Within r²SCAN, KScSe2 (space group R-3m) is found to have a volume of 26 A^3/atom.

cubic LiAl2 (space group Fd-3m, No. 227) was studied in r²SCAN, where its volume equals 18 A^3/atom.

Within r2SCAN+D4, trigonal GeSb3AsTe4 (space group P3m1, No. 156) is found to have a volume of 29 A^3/atom.

Within HSE, tetragonal RbCuF4 (space group I4/mcm, No. 140) is found to have a volume of 15 A^3/atom.

Within GGA-PBE, tetragonal ZrCuSi2 (space group P4/nmm, No. 129) is found to have a volume of 16 A^3/atom.

berlinite (aluminium phosphate) (space group P3_121, No. 152) was studied in r²SCAN, where its volume equals 13 A^3/atom. As measured, it has a volume of 12.89 Å³/atom (diffraction).

Within r2SCAN+rVV10, Cs4CoSe2I2 (space group Immm) is found to have a volume of 42 A^3/atom.

orthorhombic sodium tetrafluoroberyllate (Na2BeF4) (space group Fddd, No. 70) was studied in GGA-PBE, where its volume equals 13 A^3/atom. Experimentally, Na2BeF4 (P21/c) has a volume of 12.51 Å³/atom (diffraction).

rhombohedral Tl3Al2F9 (space group R3m, No. 160) was studied in r²SCAN, where its volume equals 16 A^3/atom.

hexagonal NbBe4B (space group P-6m2, No. 187) (no spin) was studied in r²SCAN, where its volume equals 9 A^3/atom.

hexagonal rubidium phosphide (Rb3P) (space group P6_3/m, No. 176) was studied in r²SCAN, where its volume equals 48 A^3/atom.

Within r²SCAN, CaPb2IrO6 (space group P21/c) is found to have a volume of 14 A^3/atom.